Calculated properties

* CoCu (Cmmm), at 2 GPa: DFT-PBEsol net moment 0.8 μB per atom
* intermetallic Zr4Ti4CuAg3 (Cm, monoclinic), (010) in-plane biaxial strain of +3%: DFT-r2SCAN volume 19 Å³ per atom
* La2Rh3Cd (R-3m): PET-MAD-S 1.6 (machine-learned potential) elastic constant C44 25.38 GPa, Poisson's ratio (Hill average) 0.359, longitudinal speed of sound in a polycrystal 3.897 km/s, transverse speed of sound in a polycrystal 1.827 km/s, elastic Debye temperature 225.3 K
* C2Cl6Se (P21/m), at 3 GPa: HSE06+D3(BJ) computed band gap 2.3 eV
* BaNiCl6 (barium nickel chloride) (R-3m, rhombohedral): DFT-r2SCAN energy of formation -1.4 eV per atom
* β-strontium disilicide: DFT-HSE06 (remark: doubtful: it includes the strain energy of another functional's geometry) energy of formation -0.3 eV per atom [experiment: formation enthalpy -120.9 kJ/mol (298 K, Knudsen effusion mass spectrometry and weight loss)]
* C36H30N4 (P-1, triclinic), at a pressure of 2 GPa: rVV10 longest distance from H to its first shell of neighbours 1.102 Å, change in volume -10.79 %
* Hf2Pt2Co2ZnGa (P-4m2), +2.25% uniaxial strain along [110]: PBEsol+DMFT largest lasting moment of a d shell in the paramagnet 0.864 μB, largest instantaneous moment of a d shell 1.546 μB, mass enhancement of the quasiparticles 2.616